When Ga9Co2Ca [P6/mmm, #191] is calculated with r2SCAN meta-GGA (remark: metallic, and in good metals electrons carry most of the heat), the bulk-to-shear modulus ratio is 1.79, the longitudinal wave velocity is 4.88 km/s, the sound velocity v_T (shear mode) is 2.76 km/s, the Debye sound velocity v_D is 3.07 km/s, the T_Debye is 357 K and the κ_min is 0.88 W/(m K).
When Ba3SbO6 [P21/c] is calculated with r2SCAN meta-GGA, the Ba 5d projected DOS at the Fermi level (states/eV per Ba atom) is 0.037, the Sb 5s projected DOS at the Fermi level (states/eV per Sb atom) is 0.00, the Sb 5p projected DOS at the Fermi level (states/eV per Sb atom) is 0.002 and the O 2p projected DOS at the Fermi level (states/eV per O atom) is 0.53.
When NbNi6Al [P4/mmm] is calculated with r2SCAN meta-GGA, the unscreened plasma frequency is 2.24 eV, the rms Fermi velocity ⟨v_F²⟩^(1/2) is 3.81 ×10⁵ m/s, the λ × ρ_0 is 41.4 ×10⁻¹⁶ Ω m², the lowest free-carrier plasma energy is 2.00 eV, the plasma frequency along the direction where it is highest is 2.36 eV and the electrical resistivity times electron mean free path (ρ·λ) for transport along the best axis is 38.0 ×10⁻¹⁶ Ω m².
In experiments on LaAgOS (P4/nmm), the volume is 18.74 Å³/atom (diffraction). When lanthanum silver oxysulfide (LaAgOS) [Pcca, #54] is calculated with r2SCAN meta-GGA, the volume is 19.3 Å³ per atom.